Simulation summary

We ran PBE+U on Li3Ni3OF7 (space group R3m) and found that its magnetic moment per atom is 0.43 μB per atom.
When a sheet of WVTe4 (on the lattice of WMoTe4) is calculated with HSEsol, the magnetic moment per atom is 0.17 μB per atom.
We ran PBE on LaTiO3 (lanthanum titanium trioxide) (space group P3m1) and found that its magnetic moment per atom is 0.20 μB per atom. Experimentally, LaTiO3 (phase not stated) has a saturation moment per atom of 0.0014 μB (4.2 K, weak ferromagnet).
We ran LDA on Ni3Pd (space group Pmmn) (spins ferromagnetic) and found that its magnetic moment per atom is 0.57 μB per atom. In experiments on Ni0.75Pd0.25 (alloy, Fm-3m), the saturation moment per atom is 0.59 μB.
When V3C2F (space group P-4m2) (under biaxial strain of +1.2% in the (001) plane) is calculated with PBE, the magnetic moment per atom is 0.31 μB per atom.
When Cr3SiO8 (space group Pmmm) (+2.4% uniaxial strain along [001]) is calculated with PBEsol, the magnetic moment per atom is 0.50 μB per atom.
When MnCoP (space group P-62m) is calculated with PBE, the magnetic moment per atom is 1.02 μB per atom. Experimentally, MnCoP (Pnma) has a saturation moment per atom of 1 μB (approximate).
We ran r2SCAN on Mn3CuP4O16 (space group Pm) and found that its magnetic moment per atom is 0.50 μB per atom.
We ran PBE on L21 FeCo2Ge and found that its magnetic moment per atom is 1.40 μB per atom. When FeCo2Ge (Fm-3m) is measured, the saturation moment per atom is 1.435 μB (full-Heusler).
We ran PBE on Mn2HgPb (space group P4/mmm) (remark: not the ground state) and found that its magnetic moment per atom is 1.95 μB per atom.
When Co2Pd (space group Cmcm) (in the ferromagnetic phase) is calculated with r2SCAN+rVV10, the magnetic moment per atom is 1.34 μB per atom.
We ran PBE+U on Li3Fe4SbO8 (space group C2/m) and found that its magnetic moment per atom is 0.00 μB per atom.